{"formula": "BaPd2P", "sg": "P4/nmm", "xc": "r2SCAN meta-GGA", "elastic shear modulus [GPa]": 31, "tensile modulus [GPa]": 81}
{"formula": "Rb3NiO2(O2)2", "sg": "P-1", "xc": "r²SCAN+U", "V/N [Å3/atom]": 19.8}
{"formula": "LiC3I", "sg": "P3", "xc": "r²SCAN+rVV10", "compression modulus [GPa]": 61}
{"formula": "B32O27S14", "sg": "P1", "xc": "r²SCAN+rVV10", "V/N [Å3/atom]": 11.4}
{"formula": "CdZnMnTe3", "sg": "Imm2", "xc": "r2SCAN meta-GGA", "density ρ [g/cm3]": 5.38, "formation energy ΔEcp relative to the most competing phases [meV atom⁻¹]": 10, "cohesion energy [eV atom⁻¹]": 2.66}
{"formula": "CeNiSb", "sg": "P6_3/mmc", "xc": "r2SCAN meta-GGA", "ΔHf [eV atom⁻¹]": -0.90}
{"formula": "NaLiNb2O6", "sg": "P2/m", "xc": "DFT (PBE)", "density ρ [g/cm3]": 4.27, "cohesion energy [eV atom⁻¹]": 5.98}
{"formula": "NbHTe2", "sg": "P6_3/mmc", "xc": "r²SCAN+rVV10", "V/N [Å3/atom]": 21.0}
{"formula": "SrCrF4", "sg": "I4/mcm", "xc": "DFT (PBE)", "net magnetization [μB/atom]": 0.00}
{"formula": "GdPd2Au2", "sg": "C2/m", "xc": "r2SCAN meta-GGA", "V/N [Å3/atom]": 18.4}
{"formula": "NiCu2", "sg": "I4/mmm", "xc": "r2SCAN meta-GGA", "net magnetization [μB/atom]": 0.00}
{"formula": "Ti4Se5", "sg": "P-1", "case": "spin polarization neglected", "xc": "r2SCAN meta-GGA", "density ρ [g/cm3]": 5.65, "cohesion energy [eV atom⁻¹]": 4.69, "density of states at the Fermi level [per eV per atom]": 0.658}
{"formula": "Sr2LaOsO6", "sg": "P2_1/c", "xc": "r2SCAN meta-GGA", "density ρ [g/cm3]": 6.74, "cohesion energy [eV atom⁻¹]": 5.92}
{"formula": "Na5Cu2Ni3O10", "sg": "P-1", "xc": "r²SCAN+U", "remark": "the magnetic order is undecided", "net magnetization [μB/atom]": 0.00}
{"formula": "InTeBr", "sg": "P21/c", "xc": "r²SCAN+rVV10", "V/N [Å3/atom]": 34.7, "lab value": "volume 34.31 Å³/atom (diffraction)"}
{"formula": "Ge5Sb2Te5", "sg": "Cm", "xc": "r²SCAN+D4", "density ρ [g/cm3]": 6.18, "density of states at the Fermi level [per eV per atom]": 0.015}